Simulation summary

GW (G0W0 from r²SCAN) predicts that Ga3Sr3Si2SbO14 in P321 has a calculated smallest valence-to-conduction band gap at the same k-point of 6.264 eV and a median optical transition energy E_med of 13.39 eV.
GLLB-SC gives Sc2S2Te in Immm a calculated smallest valence-to-conduction band gap at the same k-point of 2.407 eV.
LDA gives defect chalcopyrite Al2CdTe4 a calculated smallest valence-to-conduction band gap at the same k-point of 1.836 eV.
HSE predicts that La3AsOS2 in C2/m has a calculated smallest valence-to-conduction band gap at the same k-point of 0.902 eV.
HSE gives SrBiCuS2Se in Cmcm (on the lattice of SrYCuS2Se) a calculated smallest valence-to-conduction band gap at the same k-point of 2.448 eV.
DD-r²SCANH predicts that GaAl2LuN4 in Cmmm has a calculated smallest valence-to-conduction band gap at the same k-point of 3.869 eV.
non-SCC DFTB+LJ (tight binding) predicts that C38H22 in P21/c has a calculated smallest valence-to-conduction band gap at the same k-point of 1.746 eV.
HSE predicts that SnRhTe in P21/c (+3% biaxial strain in the (010) plane, other dimensions held) has a calculated smallest valence-to-conduction band gap at the same k-point of 0.686 eV, an energy difference ΔE with respect to the unstrained lattice of 27.42 meV per atom and an average in-plane normal stress (+ tensile, − compressive) of 6.371 GPa.
CAM-B3LYP gives Ca3Au2Hg2Sb4 in P-3m1 a calculated smallest valence-to-conduction band gap at the same k-point of 1.421 eV.
When unstrained Mo2Ag2O7 (P-1) is measured, the smallest direct gap is 2.71 eV (diffuse reflectance). r²SCANh gives triclinic Mo2Ag2O7 (-2% biaxial strain in the (100) plane) a calculated smallest valence-to-conduction band gap at the same k-point of 3.129 eV.
sX-LDA gives Ga2CuPS2 in I-4m2 (+3% uniaxial strain along [001]) a calculated smallest valence-to-conduction band gap at the same k-point of 1.553 eV.
HSE gives Ti2ZrHfO8 in Cm (-0.8% biaxial strain in the (001) plane) a calculated smallest valence-to-conduction band gap at the same k-point of 4.543 eV.
r²SCANh gives IBr3 in P-1 a calculated smallest valence-to-conduction band gap at the same k-point of 2.199 eV.
Experimentally, In2Ba2O5 (Ima2) has an optical gap of 2.94 eV (at an unstated temperature, by diffuse reflectance spectroscopy, on a polycrystal). HSE gives In2Ba2O5 in Ima2 (+1% biaxial strain in the (001) plane) a calculated smallest valence-to-conduction band gap at the same k-point of 2.125 eV.
r²SCAN predicts that ZnHgMgTe3 in Imm2 has a calculated smallest valence-to-conduction band gap at the same k-point of 1.115 eV.
HSE06+D3(BJ) gives MoW3S7Te in P3m1 a calculated smallest valence-to-conduction band gap at the same k-point of 1.338 eV.